Simulation summary

Task: estimate the rSCAN result for HfO8TiV2 (C222) (-1.5% biaxial strain in the (010) plane).
Answer: cell volume per atom 11.6 Å³/atom

Task: estimate the PBE result for CaGa2P2 (P63/mmc) (+2.4% biaxial strain in the (0001) plane).
Answer: a 3.962 Å, c 16.33 Å, mass per unit volume 3.611 g/cc, average nearest-neighbour interatomic distance 2.577 Å, d_min(Ca–first shell) 2.953 Å and distance from Ca to its farthest first-shell neighbor 2.953 Å
Measurements on unstrained CaGa2P2 (hexagonal, P63/mmc) find a = 3.824, c = 16.393 Å (single crystal, 200 K) and a density of 3.853 g/cm³ (single crystal, 200 K, X-ray density).

Task: estimate the PBEsol result for L10 FeNi (P4/mmm).
Answer: D(E) averaged from about 0.2 eV below to about 0.2 eV above EF 0.620 states/eV per atom, average Fermi velocity 4.498 10⁵ m/s, spin polarisation near the Fermi level -35.24 % and max. atomic spin moment ms 2.565 Bohr magnetons
As measured, Fe0.5Ni0.5 (alloy, Fm-3m) has an ordered moment of 2.6 μB (for Fe, neutron diffraction and magnetometry).

Q: What does PET-MAD-S 1.6 (machine-learned potential) give for NbRu2Ti (Fm-3m)?
A: The softest optical mode frequency at q = 0 (negative if unstable) is 188.9 cm-1.

Task: estimate the rSCAN result for GaInSb2 (P3m1) (-2% biaxial strain in the (0001) plane).
Answer: cell volume per atom 31.2 Å³/atom

Q: What does RPBE give for rock-salt PbTe (Fm-3m) (at 2 GPa)?
A: The cell volume per atom is 34.7 Å³/atom.
In the lab, PbTe (Fm-3m) at ambient pressure shows a volume of 33.61 Å³/atom (298 K, diffraction).

Task: estimate the PBE result for GaSnZr6 (P-6m2) (-3% biaxial strain in the (0001) plane).
Answer: strain energy per atom 28.36 meV per atom and average in-plane stress (σxx + σyy)/2 (tensile > 0) -7.133 GPa

Task: estimate the PBE+D3(BJ) result for Mo2SSeTe2 (P3m1) (-1.5% biaxial strain in the (0001) plane).
Answer: strain energy per atom 6.591 meV per atom and average in-plane stress (σxx + σyy)/2 (tensile > 0) -3.253 GPa

Task: estimate the EAM (force field) result for WMo (Cmmm) (+2% biaxial strain in the (001) plane, other dimensions held).
Answer: strain energy per atom 24.78 meV per atom and average in-plane stress (σxx + σyy)/2 (tensile > 0) 11.93 GPa

Q: What does PBEsol give for NaCl-type zinc selenide?
A: The cell volume per atom is 18.6 Å³/atom.
Experiment gives ZnSe (F-43m) a volume of 22.76 Å³/atom (diffraction).

Q: What does PBEsol give for CoSi4Ti2W (Pm)?
A: The cell volume per atom is 13.6 Å³/atom.

Task: estimate the GFN1-xTB (tight binding) result for AlAs (aluminum arsenide) (remark: without LO-TO splitting).
Answer: top zone-centre optical mode 338 cm-1
Experiment gives it a highest zone-centre phonon of 363 cm⁻¹ (zinc blende, Raman).

Q: What does PBEsol+U give for LuAu3Al7 (R-3c)?
A: The D(E) averaged from about 0.4 eV below to about 0.4 eV above EF is 0.197 states/eV per atom.

Q: What does LDA give for AlBe2Hf2Sb (P-6m2) (-0.8% biaxial strain in the (0001) plane)?
A: The a is 3.885 Å, the c is 7.118 Å, the mass per unit volume is 9.349 g/cc, the average nearest-neighbour interatomic distance is 2.434 Å, the d_min(Hf–first shell) is 2.816 Å and the distance from Hf to its farthest first-shell neighbor is 2.911 Å.

Q: What does SevenNet-l3i5+D3(BJ) (machine-learned potential) give for Bi2S3 (bismuth(III) sulfide) (R-3m)?
A: The cell volume per atom is 25.1 Å³/atom.
Experimentally, Bi2S3 (Pnma) has a volume of 25.11 Å³/atom (diffraction).

Task: estimate the PBE result for Na2H2SbCl (Pm).
Answer: cell volume per atom 23.4 Å³/atom

Task: estimate the LDA result for W4SSe7 (Pm) (+3.6% shear strain between [010] and [001]) (remark: doubtful).
Answer: CBM effective mass 0.45 m0

Task: estimate the PBE result for PbTiO3 (PTO) (Pm-3m) (on the lattice of PbHfO3).
Answer: average nearest-neighbour interatomic distance 2.250 Å and average of the 6 shortest interatomic distances from the Ti site 2.078 Å

Q: What does WC give for HfMoO7Sr3 (I4mm)?
A: The D(E) averaged from about 0.4 eV below to about 0.4 eV above EF is 0.263 states/eV per atom.

Q: What does LDA give for Mo3ReS5Se3 (P3m1) (+2.4% uniaxial strain along [11-20], other dimensions held)?
A: The D(E) averaged from about 0.4 eV below to about 0.4 eV above EF is 0.318 states/eV per atom.

Task: estimate the PBE result for C2MnNi4Si (I4/mcm).
Answer: max. atomic spin moment ms 2.580 Bohr magnetons

Q: What does TPSS give for GeN4Si2 (R3m) (at 8 GPa)?
A: The hole conductivity effective mass (directional harmonic mean) is 0.856 m0.

Task: estimate the PBE result for ZrSiO4 (zirconium silicate) (P-3m1).
Answer: cell volume per atom 22.9 Å³/atom
Experiment gives ZrSiO4 (I41/amd) a volume of 10.90 Å³/atom (diffraction).

Q: What does LDA give for paraelectric lithium tantalate (remark: doubtful: it includes the strain energy of another functional's geometry)?
A: The formation energy from the elements is -3.09 eV atom⁻¹.
Experimentally, LiTaO3 (hexagonal, R3c) has a formation enthalpy of -2.9418 eV/atom (298 K).